Calculated properties

According to GGA-PBEsol, Cu2InGaO4 in P-3m1, #164 (+2% uniaxial strain along [0001], other dimensions held) (remark: doubtful) has a hole mass (harmonic mean over directions) of 3.184 m_e.
According to LDA, PdRh2O4 in Fd-3m, #227 has a volume of 11 Å³ per atom.
According to r²SCAN, shandite-type Pd3Pb2Se2 has a density of states within about 0.2 eV of the Fermi level of 0.362 states/eV per atom.
According to GGA-PBEsol, MgZn3S3Se in R3m, #160 (+0.5% uniaxial strain along [1-100]) has a mean transverse strain of -0.153 %.
At the vdW-DF2 level, InScAl2N4 in Cm, #8 shows a hole mass (harmonic mean over directions) of 1.367 m_e.
According to GGA-PBEsol, NiAs-type SnCu (+1% uniaxial strain along [0001], other dimensions held) (remark: without LO-TO splitting) has a highest zone-center phonon of 225 cm⁻¹.
According to GGA-PBEsol, Pt2Pd2GeSi3 in Pm, #6 (-3% uniaxial strain along [001]) has a density of states within about 0.4 eV of the Fermi level of 0.242 states/eV per atom, an energy relative to the unstrained cell of 6.996 meV/atom and a uniaxial stress, positive in tension of -4.705 GPa.
According to LDA, Mg3Cd5O8 in Pm has a density of 5.611 g/cm³, a mean distance to the nearest neighbour of 2.055 Å, a lattice constant a of 5.943 Å, a lattice constant b of 3.413 Å, a lattice constant c of 11.13 Å and a β of the conventional cell of 90.02 °.
According to GGA-PBE, Sc2AlN3 in Immm, #71 has a volume of 11 Å³ per atom.
At the GGA-PBE level, C49 TiSi2 in Cmcm (+2% uniaxial strain along [010]) shows a longest distance from Ti to its first shell of neighbours of 2.856 Å and a mean transverse strain of -0.311 %.
According to GGA-PBEsol, O3-NaCoO2 in R-3m (+3% uniaxial strain along [1-100], other dimensions held) (remark: doubtful) has a static dielectric constant of 12.
According to MACE-MPA-0 (machine-learned potential), La2PtVO6 in P4/mmm, #123 has a lowest optical phonon at the zone centre (negative if imaginary) of -216.0 cm⁻¹.
At the rev-vdW-DF2 level, Sr2Sn2As3Cl3 in Cm, #8 (-2.25% biaxial strain in the (100) plane) shows a volume of 27 Å³ per atom.
In experiments on In0.5Al0.5P (zincblende random alloy, F-43m), the smallest direct gap is 2.6 eV (film, low-temperature optical absorption). According to HSE06, ordered In0.5Al0.5P in P-4m2, #115 has a computed smallest direct gap of 2.382 eV.
Experiment gives TlCl (Pm-3m) a volume of 29.68 Å³/atom (diffraction). According to LDA, TlI-type TlCl in Cmcm, #63 has a volume of 28 Å³ per atom.
In the lab, Pd (Fm-3m) shows a volume of 14.71 Å³/atom (diffraction). According to GGA-PBE, hcp Pd has a volume of 15 Å³ per atom.
According to PET-OMAD-S (machine-learned potential), PbGeSi14 in P-42m has a lowest optical phonon at the zone centre (negative if imaginary) of 58.23 cm⁻¹.
According to PBE+D3, cubic perovskite CsCdF3 in Pm-3m, #221 (+3.6% uniaxial strain along [001], other dimensions held) has an energy relative to the unstrained cell of 6.690 meV/atom and a uniaxial stress, positive in tension of 3.024 GPa.
According to LDA, CdAl2SnO6 in P-3m1, #164 (-1.5% biaxial strain in the (0001) plane) has a volume of 11 Å³ per atom.
At the HSE06@PBE level, FeOCl-type ZrNBr (on the lattice of ZrNI) shows a computed smallest direct gap of 3.066 eV.
According to GGA-PBE, TaOS in Cmmm, #65 has a lattice constant a of 6.793 Å, a lattice constant b of 8.591 Å, a lattice constant c of 3.210 Å, a density of 8.121 g/cm³, a mean distance to the nearest neighbour of 2.192 Å and a shortest distance from Ta to its first shell of neighbours of 2.058 Å.
According to GFN1-xTB (tight binding), zinc-blende AlP in F-43m has an energy relative to the wurtzite structure of -4.44 meV/atom.
At the EAM (force field) level, AlMoCo4 in F-43m, #216 shows a lowest optical phonon at the zone centre (negative if imaginary) of 24.89 cm⁻¹.
At the GGA-PBEsol level, BiRuO3 in R3c, #161 (-3% uniaxial strain along [0001]) shows a volume of 12 Å³ per atom.
At the r²SCAN level, Nb2O5 in Cmmm, #65 (+2% uniaxial strain along [001]) shows a hole mass (harmonic mean over directions) of 2.110 m_e, an energy relative to the unstrained cell of 10.83 meV/atom and a uniaxial stress, positive in tension of 12.32 GPa.
According to vdW-DF2, Mg2PI in R3m (on the lattice of Mg2AsI) has a computed smallest direct gap of 0.892 eV.
According to GGA-PBEsol, CuPt-ordered In0.5Ga0.5Sb in R3m, #160 (at 4 GPa) (remark: without LO-TO splitting) has a highest zone-center phonon of 226 cm⁻¹.
In experiments on unstrained SnO2 (P42/mnm), the electron mass is 0.3 m_e (density-of-states). According to GGA-PBEsol, anatase-type SnO2 (+1.2% biaxial strain in the (001) plane) has an electron effective mass of 0.22 electron masses.
At the GGA-PBE level, ScPt3B in Pm-3m, #221 shows a formation energy of -0.6 eV per atom.
At the GGA-PBEsol level, ScGaAl2O6 in R3 (+1.5% uniaxial strain along [0001]) shows an electron effective mass of 0.45 electron masses.
As measured, Ag2Te (monoclinic beta-Ag2Te, P21/c) has a bulk modulus of 66.48 GPa (powder, 300 K, high-pressure XRD). At the GGA-PBEsol level, Ag2Te in Cmce, #64 shows a bulk modulus of 68 GPa.
According to MACE-MPA-0 (machine-learned potential), BaHfS2 in R3m, #160 has a volume of 31 Å³ per atom.